DFT results

LuCoPb (P63/mmc, no. 194) by r2SCAN-L → density of states within about 0.2 eV of the Fermi energy 0.654 states/eV per atom
Cu3Co4Ag (Cm, no. 8) by GGA-PBEsol → density of states within about 0.2 eV of the Fermi energy 0.757 states/eV per atom, spin polarization P close to the Fermi level -53.61 %, largest atomic spin magnetic moment 1.656 μ_B
pyrite-type SiN2, -1.2% [001] uniaxial strain by PET-OMat-S (machine-learned potential) → E_strain 2.249 meV atom⁻¹, σ_uniaxial (tensile > 0) -8.123 GPa
TaTiVWS8 (P2/m) by rev-vdW-DF2 → formation enthalpy -1.09 eV per atom
YTiPt2 (P4/mmm, no. 123) by AM05 (remark: doubtful: it includes the strain energy of another functional's geometry) → formation enthalpy -0.96 eV per atom
TiTe3Se (Ama2, no. 40) by GGA-PBEsol → lowest ω_opt(Γ) (< 0 if imaginary) 62.93 1/cm
Nb5Se4 (I4/m, no. 87) by HSE12s → calculated bandgap energy 0.00 eV [measured: band gap 0 eV (a metal, no gap)]
Nb8CuNi3Pt12 (R-3m, no. 166) by HSE → calculated bandgap energy 0.00 eV
Cu5Zn4In (P4/mmm) by HSE → lowest ω_opt(Γ) (< 0 if imaginary) 57.46 1/cm
GeBi2Te4 (R-3m), -3.6% uniaxial strain along [11-20] by DFT-LDA (remark: doubtful: the gap is so narrow that the bands may be inverted) → directionally averaged hole effective mass (harmonic mean) 0.055 mₑ
Mg6SnO8 (Fm-3m, no. 225) by optB88-vdW (remark: doubtful) → directionally averaged hole effective mass (harmonic mean) 1.596 mₑ
Li3CuCl6 (R3, no. 146) by GGA-PBEsol → largest atomic spin magnetic moment 0.701 μ_B